Formula  Symmetry  System  experiment  Theory  Remark  Result
orthorhombic InS (indium(II) sulfide)  Pnnm, No. 58  -3.6% (100) biaxial strain  unstrained InS (Pnnm): electron mobility 50 cm²/(V s) (single crystal, 295 K, Hall mobility, Hall effect)  PBEsol on HSE06 bands+SOC  -  electron mobility at 300 K (mean over directions) 58.65 cm²/(V s); electron mobility at 300 K (in the strained plane, on average) 78.27 cm²/(V s); electron mobility at 300 K (normal to the strained plane) 19.40 cm²/(V s); hole mobility at 300 K (mean over directions) 27.55 cm²/(V s); hole mobility at 300 K (in the strained plane, on average) 19.82 cm²/(V s); hole mobility at 300 K (normal to the strained plane) 43.01 cm²/(V s)
orthorhombic CsRbLi4BiSb  Pmm2, No. 25  at p = 4 GPa  -  evGW@r2SCAN  -  calculated band gap 2.0 eV
trigonal TiSnPtSe6  P3m1, No. 156  +3.6% (0001) biaxial strain  -  HSE06+D3(BJ)  -  calculated band gap 0.0 eV
RuIrGa2  P4/mmm  -  -  r2SCAN+rVV10  doubtful: it includes the strain energy of another functional's geometry  energy of mixing from IrGa and RuGa in the Pm-3m structure -65.91 meV/atom
monoclinic CaTiF5  C2/c, No. 15  -  -  DFT-HSE06  -  calculated band gap 3.3 eV
trigonal In5AlP4As2  P3m1, No. 156  +1.6% (0001) biaxial strain  -  DFT-r2SCAN  without LO-TO splitting  highest zone-center phonon frequency 423 cm-1
ScGaAl2N4  P4mm  at 4 GPa  -  M08-HX  -  calculated band gap 4.7 eV
monoclinic RbAgAu2Se2  C2/m, No. 12  using the CsAgAu2Se2 cell parameters  -  DFT-HSE06  -  calculated band gap 2.3 eV